orthorhombic molybdenum(VI) oxide (Pbcn, No. 60) | HSE06 | calculated minimum vertical gap between the valence and conduction bands 2.69 eV | calculated E_g (with SOC) 2.68 eV | density 4.24 g/cm³ [measured: MoO3 (orthorhombic alpha-MoO3, Pnma): smallest direct gap 3.2 eV (nanostructure, diffuse reflectance spectroscopy), band gap 3.2 eV; MoO3 (orthorhombic, Pnma): density 4.692 g/cm³]
monoclinic La2SnO5 (C2/c, No. 15) | HSE06 | calculated minimum vertical gap between the valence and conduction bands 4.45 eV
cubic Zn3BeTe4 (P-43m, No. 215) | HSEsol | calculated minimum vertical gap between the valence and conduction bands 2.73 eV | calculated E_g (with SOC) 2.40 eV | density 5.63 g/cm³ | energy above the convex hull of competing phases 14 meV/atom
NaBeSb (P63/mmc) | HSE06 | calculated minimum vertical gap between the valence and conduction bands 2.13 eV
Dy2O2(CO3) (Cmcm) | HSE06 (remark: 4f levels left out) | calculated minimum vertical gap between the valence and conduction bands 6.04 eV
Ag2CuSbSe4 (I-4) | HSE06 | calculated minimum vertical gap between the valence and conduction bands 0.29 eV | calculated E_g (with SOC) 0.23 eV
orthorhombic HoBiS3 (Pnma, No. 62) | HSE06 (remark: 4f levels left out) | calculated minimum vertical gap between the valence and conduction bands 2.33 eV
HgCd4Te5 (R3m) | r2SCANh | calculated minimum vertical gap between the valence and conduction bands 1.06 eV | density 6.09 g/cm³ | energy above the convex hull of competing phases 2 meV/atom [measured: HgCd4Te5 (alloy, F-43m): band gap 1.05 eV (300 K, optical transmission)]
β-potassium silanide (Pnma, No. 62) | HSE06 | calculated minimum vertical gap between the valence and conduction bands 3.30 eV | density 1.42 g/cm³ | energy above the convex hull of competing phases 32 meV/atom
rhombohedral lutetium carbodiimide (R-3c, No. 167) | HSE06 | calculated minimum vertical gap between the valence and conduction bands 5.50 eV
cubic HgIn2O4 (Fd-3m, No. 227) | HSE06 | calculated minimum vertical gap between the valence and conduction bands 1.72 eV | density 8.27 g/cm³ | energy above the convex hull of competing phases 14 meV/atom
K2PbO3 (Cmc21) | r2SCANh | calculated minimum vertical gap between the valence and conduction bands 2.67 eV | calculated E_g (with SOC) 2.66 eV | density 5.02 g/cm³ | energy above the convex hull of competing phases 26 meV/atom
tetragonal KInSe2 (I-42d, No. 122) | HSE06 | calculated minimum vertical gap between the valence and conduction bands 2.26 eV | calculated E_g (with SOC) 2.22 eV [measured: KInSe2 (C2/c): optical gap 2.71 eV (at an unstated temperature, from a Tauc plot of absorption, on a film), band gap 2.71 eV (film, UV/visible spectroscopy)]
tetragonal CuCd2GaS4 (I-4, No. 82) | HSE06 | calculated minimum vertical gap between the valence and conduction bands 1.83 eV | calculated E_g (with SOC) 1.82 eV | density 4.59 g/cm³ | energy above the convex hull of competing phases 12 meV/atom
orthorhombic RbTlTiO3 (Cmcm, No. 63) | HSE06 | calculated minimum vertical gap between the valence and conduction bands 4.24 eV
monoclinic Ba2CrO4 (P2_1/c, No. 14) | r2SCAN+U | calculated minimum vertical gap between the valence and conduction bands 1.87 eV